We ran PBE on hexagonal MoReS₃Se (P-6m2) (remark: doubtful: it includes the strain energy of another functional's geometry) and found that its formation energy is -0.5 eV/atom.
When hexagonal CeH₃O₃ (P6₃/m) is calculated with LDA, the magnetic moment is 0.1 μB per atom.
We ran PW91+SOC on tetragonal CuSiSb₂ (P4/mmm) (at 6 GPa) (remark: doubtful) and found that its average band velocity magnitude at EF is 9.718 10⁵ m/s.
We ran LDA on tetragonal Ba₂ZrSnO₆ (barium zirconium tin oxide) (P4/mmm) and found that its theoretical minimum vertical band gap is 2.776 eV. In experiments on BaZr0.5Sn0.5O3 (alloy, Pm-3m), the band gap is 4.2 eV (UV-vis diffuse reflectance at room temperature).
When orthorhombic RbPbI₂Br (Pmmm) is calculated with revTPSS, the directionally averaged hole effective mass (harmonic mean) is 0.447 m_e.
When trigonal WSnS₄ (tungsten tin sulfide) (P3m1) is calculated with LDA, the cell volume per atom is 19 Å³ per atom.
When dolomite-type MgCdC₂O₆ is calculated with HSE06, the theoretical minimum vertical band gap is 6.592 eV.
We ran PET-MAD-S 1.6 (machine-learned potential) on orthorhombic LaPt₂GeSi (Pmm2) and found that its wavenumber of the lowest-lying optical phonon at the Brillouin zone centre (negative if imaginary) is 49.02 cm-1.
We ran rSCAN on monoclinic InGa₃Al₃N₇ (indium gallium aluminum nitride) (Cm) and found that its electron effective mass is 0.23 m_e.
We ran r2SCAN on Cs2SnBrClI4 (I4mm) and found that its cell volume per atom is 43 Å³ per atom.
When orthorhombic InBN₂ (Pmma) is calculated with LDA (remark: doubtful: it includes the strain energy of another functional's geometry), the formation energy is -0.3 eV/atom.
When trigonal BaSr₂Zr₃O₉ (barium strontium zirconium oxide) (P-3m1) is calculated with rigid-ion Morse (force field), the wavenumber of the lowest-lying optical phonon at the Brillouin zone centre (negative if imaginary) is 31.55 cm-1.
We ran r2SCAN on cubic AuMn intermetallic (Pm-3m) and found that its cell volume per atom is 16 Å³ per atom.
When a sheet of MnNiCl4 (on the lattice of CdNiCl4) is calculated with HSE06, the IP is 7.8 eV.
We ran MACE-MPA-0+D3(BJ) (machine-learned potential) on a 2D form of BiSbTe₃ (+1% biaxial strain in its plane) (remark: without LO-TO splitting) and found that its ω_max(Γ) is 179 cm-1.
We ran PBEsol on FeF3 (Pm-3m) (-0.8% biaxial strain in the (001) plane) and found that its cell volume per atom is 14 Å³ per atom. Experimentally, unstrained FeF3 (R-3c) has a volume of 12.98 Å³/atom (diffraction).